| Crystal | Space group | Case | Functional | Remark | Result | observed |
|---|---|---|---|---|---|---|
| MnFePdNi | Pmmm | - | DFT (PBE) | - | density 8.705 g/cm³; mean distance to the nearest neighbour 2.628 Å; lattice constant a 3.644 Å; lattice constant b 3.786 Å; lattice constant c 3.814 Å; mean distance from the Fe site to its 12 nearest neighbours 2.651 Å | - |
| RbTaO3 | Amm2 | - | r2SCAN+D3(BJ)-ATM | - | computed smallest direct gap 3.376 eV | - |
| InB$_{5}$N$_{6}$ | P3m1, trigonal | - | PET-MAD-S 1.6 (machine-learned potential) | doubtful: it includes the strain energy of another functional's geometry | energy of formation -0.67 eV per atom | - |
| ZnHfO3 | R3c | - | DFT (PBE) | - | hole mass (harmonic mean over directions) 2.675 m_e; shear modulus (Hill average) 81.69 GPa; Young's modulus (Hill average) 210.8 GPa; elastic constant C11 297.7 GPa; elastic constant C12 128.9 GPa | - |
| InVO4 | I41/a | - | PW91 | - | computed smallest direct gap 1.619 eV | - |
| GeSb$_{2}$Se$_{2}$Te$_{2}$ | R3m, rhombohedral | biaxially strained by -0.8% in the (0001) plane | rev-vdW-DF2 | - | strain normal to the (0001) plane 0.912 % | - |
| YTiGe | P4/nmm, tetragonal | biaxially strained by +2.4% in the (001) plane | DFT-LDA | - | density of states within about 0.2 eV of the Fermi level 1.101 states/eV per atom | - |
| α-quartz SiO2 | P3221 | -4.5% biaxial strain in the (0001) plane | PBEsol+D3(BJ) | - | volume 11.4 Å³ per atom | unstrained SiO2 (P3221): volume 12.56 Å³/atom (diffraction) |
| Au$_{2}$PbPAs | Amm2, orthorhombic | - | SevenNet-0 (machine-learned potential) | - | lowest optical phonon at the zone centre (negative if imaginary) -39.50 cm⁻¹ | - |
| TlSe-type InTlTe2 | I4/mcm | - | DFT (PBEsol) | - | density 8.085 g/cm³; mean distance to the nearest neighbour 3.082 Å; lattice constant a 8.028 Å; lattice constant c 7.321 Å; mean distance from the Tl site to its 4 nearest neighbours 2.972 Å | a = 8.48, c = 7.189 Å (tetragonal TlSe-type (B37), powder, X-ray diffraction) |
| LaYTa$_{2}$O$_{8}$ | P2, monoclinic | +1% [010] uniaxial strain | DFT (PBE) | - | longest distance from La to its first shell of neighbours 2.714 Å | - |
| EuZn$_{2}$Ge$_{2}$ | P4/nmm, tetragonal | - | DFT (PBE) | - | volume 20.0 Å³ per atom | - |
| HgNCl | P2$_{1}$/c, monoclinic | under 4 GPa pressure | r2SCAN meta-GGA | - | volume 22.1 Å³ per atom | - |
| Pb$_{3}$ZrRu$_{2}$O$_{9}$ | Cmmm, orthorhombic | - | DFT-LDA | - | density of states within about 0.4 eV of the Fermi level 0.474 states/eV per atom; spin polarisation near the Fermi level -13.72 %; largest spin moment on one atom 0.766 μB | - |
| LiRuP | P-62m | - | DFT (PBEsol) | - | lowest optical phonon at the zone centre (negative if imaginary) 168.7 cm⁻¹ | - |
| Al3PAs2 | Cc | - | PBE+D3 | doubtful | mean electron mass 0.32 electron masses | - |